r2SCAN gives InGaScSb3 [I4mm] a near-Fermi-level density of states (DOS, window half-width ≈ 0.2 eV) of 0.438 states/eV per atom.
LDA predicts that molybdenum silicide (MoSi2) [Fm-3m, no. 225] has a near-Fermi-level density of states (DOS, window half-width ≈ 0.2 eV) of 0.761 states/eV per atom and a mean Fermi velocity ⟨vF⟩ of 4.416 10⁵ m/s.
PET-OMAD-S (machine-learned potential) predicts that titanium tungsten oxide (TiWO5) [I4mm, no. 107] (8 GPa) has an atomic volume of 16.3 Å³ per atom.
LDA gives a sheet of ordered Cd0.5Zn0.5Cl2 (in-plane εxx = εyy = +3.6%) a calculated smallest valence-to-conduction band gap at the same k-point of 3.856 eV.
PBEsol predicts that ordered Ge1.5Si1.5N4 [R3, no. 146] (-1% isotropic strain within the (10-10) plane) has an atomic volume of 10.3 Å³ per atom.
HSE06 predicts that HfZrSSe3 [P3m1, no. 156] (+0.75% isotropic strain within the (0001) plane) has a calculated energy gap of 1.04 eV.
PBE+D3(BJ) predicts that β-Ga2O3 (+1.5% isotropic strain within the (001) plane) has a ΔE vs. the undeformed cell of 4.694 meV per atom and a mean in-plane stress σ∥ (positive = tensile) of 4.450 GPa.
WC gives the Mn-Fe-Pt-Ni compound MnFePtNi5 [P4/mmm, no. 123] (remark: doubtful: it includes the strain energy of another functional's geometry) an E_form of -0.13 eV atom⁻¹.
In the lab, unstrained BiOCl (tetragonal, P4/nmm) shows a = 3.892, c = 7.376 Å (powder, XRD) and a density of 7.72 g/cm³ (298 K). PBE+D3(BJ) predicts that bismoclite (BiOCl) (-1% uniaxial deformation along [001]) has a lattice constant a of 3.915 angstrom, a unit-cell edge length c of 7.255 angstrom, a crystal density of 7.779 g/cm^3, a mean distance to the closest neighbouring atom of 2.576 angstrom, a d_min(O–first shell) of 2.332 angstrom and a longest center-to-vertex distance in the O coordination polyhedron of 2.332 angstrom.
HSE06@PBE predicts that hexagonal Na2CO3 (+1.5% isotropic strain within the (0001) plane) has a calculated smallest valence-to-conduction band gap at the same k-point of 4.955 eV.
PBE predicts that Ga2AlSbAs2 [P3m1] (-1% uniaxial strain along [11-20]) has an average transverse strain of 0.254 %.
PBEsol gives titanium zinc antimonide (Ti2Zn3Sb4) [P-43m, no. 215] (1 GPa) a lattice constant a of 6.111 angstrom, a crystal density of 5.668 g/cm^3, a mean distance to the closest neighbouring atom of 2.641 angstrom and a mean distance d_avg of the 4 nearest atoms from the Ti site of 2.646 angstrom.
HSE03 gives SbFeO2F2 [C2/c, no. 15] (8 GPa) a magnetic moment per atom of 0.00 μB/atom.
LDA predicts that ordered Sn0.75Si0.25O2 [Cmmm, no. 65] (Pmmm ordering, 50% unlike pairs) (remark: doubtful: it includes the strain energy of another functional's geometry) has an E_form of -2.20 eV atom⁻¹.
PBEsol predicts that gold aluminum selenide (AuAlSe2) [P-3m1, no. 164] has a min. optical phonon freq. at Γ (imag. as negative) of 25.13 1/cm.
Measurements on unstrained TiSe2 (P-3m1) find a volume of 21.80 Å³/atom (diffraction). LDA predicts that 1T-TiSe2 (+0.8% isotropic strain within the (0001) plane) has an atomic volume of 20.6 Å³ per atom.